[r²SCAN+rVV10] Mo-Au-Al compound MoAu6Al (P4/mmm) (remark: not the ground state): atomic volume = 17 A^3/atom
[HSE06 hybrid DFT] zirconium niobium selenide ZrNbSe4 (I-4m2), uniaxial strain ε = -1% along [001]: calculated Eg = 0.0 eV
[PET-OMAD-S (machine-learned potential)] Ga3Al4P3As4 (R3m): lowest q = 0 optical phonon frequency ν_opt (minus sign if imaginary) = 37.41 1/cm, average κL at room temperature = 24.85 W m-1 K-1, κL (⊥ c, 300 K) = 28.29 W m-1 K-1, c-axis κ_lat at room temperature = 17.98 W m-1 K-1, directionally averaged lattice thermal conductivity at room temperature without isotope scattering = 25.16 W m-1 K-1
[HSE06 hybrid DFT] Si4GeSn3 (Pmm2): B0 = 69 GPa
[PET-MAD-S 1.6 (machine-learned potential)] Ag-Pt-Cu-Al compound Ag3PtCu2Al2 (Fmmm) (remark: doubtful: the cell and its end members may not have kept one structure): Pt2CuAl–Ag2CuAl mixing energy (P4/mmm endmembers as reference) = 5.658 meV per atom
[DFT (PBEsol)] SrAuP (P-6m2): Debye temperature (elastic) = 263.8 K
[r2SCAN meta-GGA] Fr2PI5 (I4mm): electron band mass = 0.63 mₑ
[HSE12s] NaMg2AlSe4 (I-42m), on the lattice of NaMg2AlS4: calculated Eg = 4.0 eV
[MACE-MPA-0 (machine-learned potential)] KRb3Ag4Se4 (I4mm), +5.4% shear strain between [001] and [110]: lowest q = 0 optical phonon frequency ν_opt (minus sign if imaginary) = 30.64 1/cm
[DFT (PBEsol)] Ta-W-Ru compound Ta2W2Ru (C2/m) (remark: without LO-TO splitting): highest-frequency Γ mode without LO–TO splitting = 202 1/cm
[DFT (PBEsol)] magnesium zinc sulfide MgZnS2 (R3m): lowest q = 0 optical phonon frequency ν_opt (minus sign if imaginary) = 72.21 1/cm
[LAK] Al2Sn2Se3S (Fmm2), -4.5% strain along the [010] axis, no transverse cell relaxation: density of states within about 0.2 eV of the Fermi energy = 0.224 states/eV per atom
[HISS] ilmenite ZnSnO3, uniaxial strain ε = +1.2% along [0001]: calculated Eg = 4.7 eV; vs lab value: unstrained ZnSnO3 (R-3): band gap = 3.7 eV (powder, optical absorption)
[DFT (PBEsol)] Ga-Zn compound Ga2Zn (C2/m) (remark: doubtful): average vF = 13.31 10⁵ m/s
[r²SCAN+SOC] cesium mercury bromide Cs2HgBr (Cmcm): atomic volume = 50 A^3/atom
[SCAN+rVV10] scandium selenide Sc2Se3 (Immm), uniaxial strain ε = -0.5% along [010]: atomic volume = 24 A^3/atom
[r2SCAN meta-GGA] strontium palladium arsenide SrPd2As2 (I4/mmm): cell length a = 4.395 Å, cell length c = 10.32 Å, calculated density = 7.502 g/cm^3, average nearest-neighbour interatomic distance = 2.716 Å; vs lab value: a = 4.383, c = 10.179 Å
[GFN1-xTB (tight binding)] In7As6Sb (R3m): atomic volume = 29 A^3/atom
[r²SCAN+rVV10] Nb3Se2Te4 (P3m1): cell length a = 3.601 Å, cell length c = 21.05 Å, calculated density = 6.652 g/cm^3, average nearest-neighbour interatomic distance = 2.736 Å, distance from tellurium to the closest atom in its first coordination shell = 2.787 Å, distance from tellurium to the furthest atom in its first coordination sphere = 2.790 Å
[r2SCAN meta-GGA] yttrium silver selenide YAgSe2 (P3m1), using the YAgS2 cell parameters: average nearest-neighbour interatomic distance = 2.564 Å, average distance from the Se site to the atoms in its nearest-neighbour shell = 2.690 Å
[r²SCAN+SOC] molybdenum aluminum carbide Mo2AlC (R-3m): enthalpy of formation = -0.1 eV per atom
[r²SCAN+D3(BJ)] Hf2TaSe4Te2 (P3m1), -0.5% uniaxial strain along [1-100]: atomic volume = 26 A^3/atom
[vdW-DF2] tin lead titanium oxide SnPbTi2O6 (I4mm): B0 = 64 GPa
[r²SCAN+D3(BJ)-ATM] Zr3SeS2 (R32): atomic volume = 18 A^3/atom